Crystal, Space group, Case, Method, Remark, Result, lab value
ZrN, P63/mmc, -, WC, -, mean atomic volume 11.8 Å³/atom, ZrN (Fm-3m): volume = 11.99 Å³/atom (diffraction)
In3Ga3S2Se4, Cm, (001)-plane biaxial strain: -1.5%, PBE+D3(BJ), -, distance from Se to its farthest first-shell neighbor 2.625 Å; out-of-plane strain ε⊥ for the (001) orientation 0.661 %, -
SiZr5N6, C2/m, -, LDA, -, formation enthalpy -2.05 eV per atom, -
NbZrGe2Si8, Amm2, -, PBEsol, -, formation enthalpy -0.07 eV per atom, -
Zn2SSe, P3m1, under uniaxial strain of -0.75% in the [11-20] direction, Stillinger-Weber (force field), -, lowest zone-centre optic mode frequency (negative when imaginary) 97.88 cm⁻¹, -
Ba3HfTi2O9, Pmm2, -2.4% biaxial strain in the (100) plane, PBE, -, unit cell dimension a 4.148 Å; b-axis lattice constant 11.84 Å; unit-cell edge length c 4.082 Å; crystallographic density Dx 6.876 g/cc; average nearest-neighbour interatomic distance 2.118 Å; distance from barium to the closest atom in its first coordination shell 2.768 Å, -
CrSi, P213, -, SCAN, -, magnetic moment per atom 0.63 μB per atom, -
Mn2PdCo, Pmmm, -, PBE, not the ground state, magnetic moment per atom 1.54 μB per atom, -
WC-type ZrTe, -, (0001)-plane biaxial strain: +0.75%, MACE-MPA-0 (machine-learned potential), -, strain energy per atom 1.241 meV per atom; mean biaxial stress (tension positive) 1.118 GPa, -
Mg3Zn2O5, R-3m, (0001)-plane biaxial strain: -4.5%, LDA, -, electron band mass 0.32 mₑ, -
Ge5Si, Imm2, "-3% strain along [100], no Poisson relaxation", LDA, -, calculated band gap 0.21 eV, -
HfAl, P4/mmm, -, rSCAN, -, density of electronic states g(E) within roughly 0.2 eV on either side of the Fermi level 0.674 states/eV per atom; mean carrier speed at the Fermi energy 5.409 10⁵ m/s, -
ScZrH4, R-3m, -, PET-MAD-S 1.6 (machine-learned potential), -, Voigt–Reuss–Hill shear modulus 62.51 GPa; VRH Young's modulus 152.0 GPa; elastic stiffness constant C11 181.3 GPa; elastic stiffness constant C12 53.94 GPa; elastic stiffness constant C13 33.88 GPa; elastic stiffness constant C33 197.2 GPa, -
vacancy-ordered double perovskite Cs2TeCl6, -, -, PBE, -, hole effective mass mh* harmonically averaged over directions 2.691 mₑ, -
Si6C5Ge, Cm, +1.6% uniaxial strain along [001], CHGNet 0.3.0 (machine-learned potential), -, "strain energy per atom 1.578 meV per atom; uniaxial stress (+ tensile, − compressive) 2.838 GPa", -
MnFeCo4Ni2, P3m1, "+2% biaxial strain in (0001), no Poisson relaxation", MEAM (force field), -, strain energy per atom 11.73 meV per atom; mean biaxial stress (tension positive) 7.906 GPa, -